- L12 MnZn₃: r²SCAN (remark: not the ground state) mean density of states in a window of roughly ±0.2 eV centred on EF 0.471 states/eV per atom, mean Fermi velocity ⟨vF⟩ 6.707 10⁵ m/s, spin polarisation near the Fermi level -43.98 %, max. atomic spin moment ms 3.640 μB; vs expt.: MnZn3 (α): ordered moment = 2.5 μB (for Mn, neutron diffraction)
- GeMoSi₃V in Cm, no. 8, +4.5% biaxial (100) strain at constant perpendicular cell length: GGA-PBEsol mean density of states in a window of roughly ±0.2 eV centred on EF 0.390 states/eV per atom, total energy per atom referenced to zero strain 68.16 meV atom⁻¹, average in-plane normal stress (+ tensile, − compressive) 16.36 GPa
- Al₃Rh in Cmcm, no. 63: HSE mean density of states in a window of roughly ±0.2 eV centred on EF 0.299 states/eV per atom
- BaAuGe3 in I4mm: vdW-DF-C09 mean density of states in a window of roughly ±0.2 eV centred on EF 0.252 states/eV per atom
- VPt in P4/mmm, +1% uniaxial strain along [001]: TPSS mean density of states in a window of roughly ±0.2 eV centred on EF 0.685 states/eV per atom, mean Fermi velocity ⟨vF⟩ 4.681 10⁵ m/s
- Au₂LaMgZn₂ in P3̄m1, no. 164: LDA mean density of states in a window of roughly ±0.2 eV centred on EF 0.571 states/eV per atom
- Mo2Ru4AgAl in R-3m: LAK mean density of states in a window of roughly ±0.2 eV centred on EF 0.278 states/eV per atom
- CoHf₂V₃ in R3̄m, no. 166, -1% axial strain in the [112̄0] direction: HSEsol mean density of states in a window of roughly ±0.2 eV centred on EF 0.303 states/eV per atom, total energy per atom referenced to zero strain 0.835 meV atom⁻¹, tension-positive uniaxial stress -1.623 GPa
- AlCHfZr in P3̄m1, no. 164: BEEF-vdW mean density of states in a window of roughly ±0.2 eV centred on EF 0.330 states/eV per atom
- CGe₃Si₂ in I4̄m2, no. 119, under 10 GPa pressure: r²SCAN mean density of states in a window of roughly ±0.2 eV centred on EF 0.024 states/eV per atom
- Si₆TiV₂ in C222, no. 21, lattice fixed to that of TiNb₂Si₆: r2SCAN+SOC mean density of states in a window of roughly ±0.2 eV centred on EF 0.346 states/eV per atom
- Al₂CuNiPt₂ in R3m, no. 160, +4.5% shear deformation between [11̄00] and [112̄0]: AM05 mean density of states in a window of roughly ±0.2 eV centred on EF 0.535 states/eV per atom, total energy per atom referenced to zero strain 1.247 meV atom⁻¹, τ 0.509 GPa
- CuHfNiRh in Pmmm, no. 47, +1.6% biaxial (001) strain at constant perpendicular cell length: r²SCAN mean density of states in a window of roughly ±0.2 eV centred on EF 0.258 states/eV per atom, mean Fermi velocity ⟨vF⟩ 3.240 10⁵ m/s, total energy per atom referenced to zero strain 9.639 meV atom⁻¹, average in-plane normal stress (+ tensile, − compressive) 6.720 GPa
- GaPSr in P4/nmm, no. 129: OFR2 mean density of states in a window of roughly ±0.2 eV centred on EF 0.212 states/eV per atom
- NiPt in R3̄m, no. 166: r²SCAN mean density of states in a window of roughly ±0.2 eV centred on EF 1.079 states/eV per atom, mean Fermi velocity ⟨vF⟩ 3.809 10⁵ m/s, spin polarisation near the Fermi level -65.03 %, max. atomic spin moment ms 0.940 μB; vs expt.: Ni0.5Pt0.5 (alloy, Fm-3m): ordered moment = 0.28 μB (for Ni, magnetic diffuse neutron scattering)
- MoNbSeTe₃ in P3m1, no. 156: rMGGAC (remark: doubtful: the run may have ended in a false, metastable or unconverged electronic or spin state) mean density of states in a window of roughly ±0.2 eV centred on EF 0.571 states/eV per atom, max. atomic spin moment ms 0.001 μB
- Ta5Pt in Cmmm: r2SCAN+SOC mean density of states in a window of roughly ±0.2 eV centred on EF 0.744 states/eV per atom
- AlCu₆Zn in P6̄m2, no. 187: r2SCAN+D4 mean density of states in a window of roughly ±0.2 eV centred on EF 0.303 states/eV per atom
- Cd₂Lu in P6/mmm, no. 191: LDA+SOC mean density of states in a window of roughly ±0.2 eV centred on EF 0.599 states/eV per atom, mean Fermi velocity ⟨vF⟩ 6.471 10⁵ m/s
- CuNi3In4 in Im-3m: r²SCAN mean density of states in a window of roughly ±0.2 eV centred on EF 0.344 states/eV per atom
- Au4ZnGe2 in P4/mmm: vdW-DF3-opt2 mean density of states in a window of roughly ±0.2 eV centred on EF 0.216 states/eV per atom
- Mo₃Nb₂Ru₄ in P3̄m1, no. 164: GGA-PBEsol mean density of states in a window of roughly ±0.2 eV centred on EF 1.050 states/eV per atom, Hill shear modulus 79.29 GPa, polycrystalline Young's modulus (Hill) 215.3 GPa, elastic modulus C11 363.3 GPa, elastic modulus C12 206.6 GPa, elastic modulus C13 192.9 GPa
- Ga₂NSc₆ in Fm3̄m, no. 225: GGA-PBEsol mean density of states in a window of roughly ±0.2 eV centred on EF 0.817 states/eV per atom, Hill shear modulus 58.80 GPa, polycrystalline Young's modulus (Hill) 143.5 GPa, elastic modulus C11 148.4 GPa, elastic modulus C12 54.05 GPa, elastic modulus C44 68.10 GPa
- Al₂B₃N₄Sb in Imm2, no. 44: LDA mean density of states in a window of roughly ±0.2 eV centred on EF 0.140 states/eV per atom
- ZrMoN in P4/nmm: SCAN mean density of states in a window of roughly ±0.2 eV centred on EF 0.392 states/eV per atom
- GeHfRu₂ in Fm3̄m, no. 225: r2SCAN+SOC mean density of states in a window of roughly ±0.2 eV centred on EF 0.082 states/eV per atom
- AgAl₃Ge₂Y₃ in P6̄2m, no. 189: GGA-PBEsol mean density of states in a window of roughly ±0.2 eV centred on EF 0.450 states/eV per atom, Hill shear modulus 51.41 GPa, polycrystalline Young's modulus (Hill) 129.2 GPa, elastic modulus C11 135.7 GPa, elastic modulus C12 64.07 GPa, elastic modulus C13 58.29 GPa
- LuPd in Cmcm, no. 63: AM05 mean density of states in a window of roughly ±0.2 eV centred on EF 0.619 states/eV per atom, mean Fermi velocity ⟨vF⟩ 5.360 10⁵ m/s
- Au₃Rh₂ in I4/mmm, no. 139: PBEsol+SOC mean density of states in a window of roughly ±0.2 eV centred on EF 1.268 states/eV per atom, max. atomic spin moment ms 0.517 μB, magnitude of the largest atomic orbital magnetic moment 0.030 μB
- ordered ZnS₀.₂₅Se₀.₂₅Te₀.₅ in Pmm2, no. 25: r²SCAN mean density of states in a window of roughly ±0.2 eV centred on EF 0.196 states/eV per atom
- TiAuZn in P63/mmc: TM mean density of states in a window of roughly ±0.2 eV centred on EF 0.582 states/eV per atom
- CuNV₃ in Pm3̄m, no. 221: HSE mean density of states in a window of roughly ±0.2 eV centred on EF 0.594 states/eV per atom, Hill shear modulus 50.24 GPa, polycrystalline Young's modulus (Hill) 141.0 GPa, elastic modulus C11 299.3 GPa, elastic modulus C12 214.7 GPa, elastic modulus C44 56.37 GPa